{"compound": "HfNbC2", "space_group": "P4/mmm", "method": "r2SCAN", "cell volume per atom [Å³/atom]": 11.8}
{"compound": "strontium hydride chloride", "space_group": "P4/nmm", "method": "PET-OMAD-S (machine-learned potential)", "elastic tensor component C44 [GPa]": 27.79, "ν_VRH": 0.255, "polycrystalline P-wave velocity [km s⁻¹]": 4.514, "S-wave velocity of the polycrystalline material [km s⁻¹]": 2.588, "Θ_D (elastic) [K]": 322.1}
{"compound": "ZrSiC2", "space_group": "R3m", "method": "SevenNet-l3i5 (machine-learned potential)", "cell volume per atom [Å³/atom]": 13.9}
{"compound": "thallous iodide", "space_group": "Cmcm", "method": "r2SCAN", "crystallographic density D_x [g cm⁻³]": 6.851, "mean nearest-neighbour distance [Å]": 3.345, "unit cell dimension a [Å]": 4.668, "unit cell dimension b [Å]": 13.09, "cell length c [Å]": 5.255, "avg. NN distance at the Tl site (7 neighbors) [Å]": 3.603, "observed": "density 7.09 g/cm³ (specific gravity), a = 4.582, b = 12.92, c = 5.251 Å (diffraction, on the paper's own axes)"}
{"compound": "MoNbSi", "space_group": "P3m1", "method": "MACE-MPA-0 (machine-learned potential)", "cell volume per atom [Å³/atom]": 16.1}
{"compound": "rock-salt NaF", "space_group": "Fm-3m", "system": "+1% uniaxial strain along [111]", "method": "PBE+D3", "cell volume per atom [Å³/atom]": 12.5, "observed": "unstrained NaF (Fm-3m): volume 12.49 Å³/atom (341 K, diffraction)"}
{"compound": "L12 Ag3In", "system": "-1% biaxial strain parallel to (001)", "method": "PBEsol+D3(BJ)", "remark": "doubtful: the k-mesh, or the interpolation on it, may be too coarse", "cell volume per atom [Å³/atom]": 16.9, "observed": "unstrained Ag3In (Pm-3m): volume 17.79 Å³/atom (diffraction)"}
{"compound": "Pt2Ga3", "space_group": "P-3m1", "system": "cell parameters taken from Pt2Al3", "method": "PBEsol", "300 K lattice-scattering resistivity in the basal plane [uOhm cm]": 12.52, "c-axis resistivity due to electron-phonon scattering at 300 K [uOhm cm]": 26.44, "electron-phonon coupling strength λ": 0.371, "electron mean free path λ (300 K) [nm]": 11.68}
{"compound": "B3N2P", "space_group": "I-4m2", "method": "PET-OMAD-S (machine-learned potential)", "cell volume per atom [Å³/atom]": 7.6}
{"compound": "rock-salt NbC", "space_group": "Fm-3m", "system": "-0.75% uniaxial strain along [001]", "method": "r2SCAN", "mean density of states in a window of roughly ±0.2 eV centred on E_F [states/eV per atom]": 0.353, "⟨v_F⟩ [10⁵ m/s]": 8.470, "direction-averaged ω_p [eV]": 7.689, "bare in-plane plasma frequency ω_p,ab [eV]": 7.665, "ħω_p,c [eV]": 7.736, "product of resistivity and electron mean free path, averaged over directions [10⁻¹⁶ Ω m²]": 7.143}
{"compound": "RuCu2Al", "space_group": "Fm-3m", "method": "PBEsol", "mean density of states in a window of roughly ±0.2 eV centred on E_F [states/eV per atom]": 0.613, "⟨v_F⟩ [10⁵ m/s]": 3.811, "elastic tensor component C11 [GPa]": 181.3, "elastic tensor component C12 [GPa]": 194.9, "elastic tensor component C44 [GPa]": 109.9, "direction-averaged ω_p [eV]": 4.808}
{"compound": "ordered Si0.5Sn0.5", "space_group": "P-6m2", "system": "+1.5% biaxial strain parallel to (0001)", "method": "PBEsol", "cell volume per atom [Å³/atom]": 27.4}